First-principles data

PBE+D3(BJ) predicts that Pt3TeSe5 (Cm, no. 8) (+1.6% biaxial strain in the (010) plane) has a unit-cell parameter a of 11.96 Å, a unit-cell edge length b of 3.790 Å, a cell length c of 8.333 Å, a ρ_calc of 9.747 g/cm^3, a mean distance to the closest neighbouring atom of 2.551 Å and a min. Te–1NN distance of 2.641 Å.

DFT (PBEsol) gives GeSiO4 (I-4) (on the lattice of SnSiO4) a min. optical phonon freq. at Γ (imag. as negative) of 103.9 cm⁻¹.

Experimentally, SiO2 (C2221) has a volume of 15.08 Å³/atom (diffraction). DFT (r2SCAN) predicts that silica (C2221, no. 20) has an average volume per atom of 14.9 Å³ per atom.

DFT (PBE) predicts that LiSc (P4/nmm, no. 129) (P4/nmm order with 17% unlike pairs) (remark: doubtful: it includes the strain energy of another functional's geometry) has an E_f of 0.07 eV/atom.

PBEsol0 predicts that HfSnO4 (Pmma, no. 51) (-1.5% biaxial strain in the (100) plane) has a calculated bandgap energy of 5.51 eV.

LAK predicts that SnSiO4 (R-3m) (remark: doubtful) has a hole effective mass (harmonic mean over directions) of 3.930 m_e.

DFT (PBE) predicts that VOsC2 (Pnma, no. 62) has a unit-cell parameter a of 6.016 Å, a unit-cell edge length b of 4.247 Å and a cell length c of 6.363 Å.

MACE-MPA-0 (machine-learned potential) predicts that CsBaBr3 (Pnma, no. 62) has an average volume per atom of 43.8 Å³ per atom.